Task: estimate the r2SCAN result for CuPt$_2$ (#139).
Answer: min. optical phonon freq. at Γ (imag. as negative) 93.53 1/cm, phonon resistivity ρ$_{ph}$ perpendicular to c at room temperature 9.966 μΩ-cm, e-ph resistivity at room temperature (I ∥ c) 11.93 μΩ-cm, electron-phonon coupling parameter 0.387 and mean free path of electrons at room temperature 7.680 nm

Task: estimate the r²SCAN+SOC result for Au$_6$CdPd (#139).
Answer: V/N 17.2 Å3/atom

Task: estimate the r2SCAN result for In2Ga2As3Sb (P3m1).
Answer: theoretical bandgap energy 0.00 eV

Q: What does HSE06 give for ZrTiAu (I4mm)?
A: The theoretical bandgap energy is 0.00 eV.

Q: What does HISS give for MgO$_2$ (#205) (-4.5% biaxial strain in the (001) plane)?
A: The theoretical smallest direct gap is 8.270 eV, the E$_{strain}$ is 41.62 meV atom⁻¹ and the average in-plane stress (σ$_{xx}$ + σ$_{yy}$)/2 (tensile > 0) is -17.09 GPa.
In the lab, MgO2 (Pa-3) shows an optical gap of 4.41 eV (nanostructure, UV-Vis absorption).

Task: estimate the HISS result for Fe$_3$Ge$_2$Sn (#191) (-1.5% uniaxial strain along [11-20]).
Answer: magnetization M 1.34 μ_B/atom

Q: What does GFN1-xTB (tight binding) give for SnSi3CGe3 (Pm)?
A: The V/N is 21.0 Å3/atom.

Task: estimate the HSE06 result for KSbSr (#216) (remark: doubtful: it includes the strain energy of another functional's geometry).
Answer: formation energy -0.83 eV/atom

Task: estimate the PBEsol result for Ca$_3$La$_2$ (#166).
Answer: B$_0$ 22 GPa

Q: What does r²SCAN-L give for Ru5Pt3 (P-6m2)?
A: The V/N is 14.5 Å3/atom.

Q: What does PBEsol give for Li$_3$O$_4$U (#139) (+2% uniaxial strain along [100])?
A: The largest single-site spin moment (m$_{max}$) is 0.781 Bohr magnetons, the E$_{strain}$ is 2.517 meV atom⁻¹ and the uniaxial stress (+ tensile, − compressive) is 3.798 GPa.

Q: What does r2SCAN give for BaO$_3$Te (#11)?
A: The density ρ is 5.537 g/cc, the mean distance to the closest neighbouring atom is 2.048 Å, the length of lattice vector a is 4.638 Å, the unit-cell parameter b is 5.937 Å, the cell length c is 7.101 Å and the ∠(a, c) of the conventional cell is 106.3 °.
When it is measured, a = 4.633, b = 5.943, c = 7.104 Å (X-ray diffraction, on the paper's own axes).

Task: estimate the LDA result for AgNi (#166) (remark: doubtful).
Answer: magnetization M 0.28 μ_B/atom

Task: estimate the r2SCAN result for GeHfO$_4$ (#47).
Answer: hole effective mass (harmonic mean over directions) 1.958 m₀, Hill-averaged shear modulus G$_H$ 115.9 GPa, Young's modulus (Voigt–Reuss–Hill average) 298.1 GPa, polycrystalline Poisson's ratio ν (Hill average) 0.286 and polycrystalline longitudinal sound velocity 6.992 km s⁻¹

Task: estimate the MVS result for CoCu$_2$In$_2$ (#156).
Answer: DOS within ~0.2 eV of E$_F$ 0.702 states/eV per atom and spin polarization near the Fermi level -56.03 %

Q: What does TPSS give for CdCsCuS$_2$ (#67) (remark: doubtful: it includes the strain energy of another functional's geometry)?
A: The formation energy is -0.69 eV/atom.

Task: estimate the r²SCAN+D3(BJ) result for HfZr4S3Se7 (P3m1).
Answer: electron effective mass 0.58 m₀

Task: estimate the vdW-DF3-opt1 result for Au$_2$Cs$_3$I (#71) (on the lattice of Cs3Au2Br) (remark: without LO-TO splitting).
Answer: top zone-centre optical mode 112 1/cm

Q: What does GAM give for Sn3InO (Pm-3m) (-2% biaxial strain in the (001) plane)?
A: The V/N is 23.6 Å3/atom.

Task: estimate the PBEsol result for Fr$_2$I$_6$KY (#225).
Answer: V/N 48.9 Å3/atom

Task: estimate the PBEsol result for Al$_4$MgSr (#191) (on the lattice of SrMgGa4).
Answer: resistivity ρ at 300 K 15.0 μΩ-cm

Q: What does PBEsol give for NiV$_5$ (#10) (+1.5% biaxial strain in the (001) plane) (remark: doubtful: it relaxed to a cell whose proportions differ from the given one's by over 8%)?
A: The min. optical phonon freq. at Γ (imag. as negative) is 140.5 1/cm.

Task: estimate the PET-OMat-S (machine-learned potential) result for F$_5$Li$_2$MoO (#8).
Answer: Hill-averaged shear modulus G$_H$ 30.72 GPa, Young's modulus (Voigt–Reuss–Hill average) 76.52 GPa, polycrystalline Poisson's ratio ν (Hill average) 0.245, polycrystalline longitudinal sound velocity 4.996 km s⁻¹, v$_t$ (polycrystal) 2.902 km s⁻¹ and Debye temperature (elastic) 428.9 K

Task: estimate the PBEsol result for Ba$_2$Zn$_3$ (#166).
Answer: min. optical phonon freq. at Γ (imag. as negative) 50.47 1/cm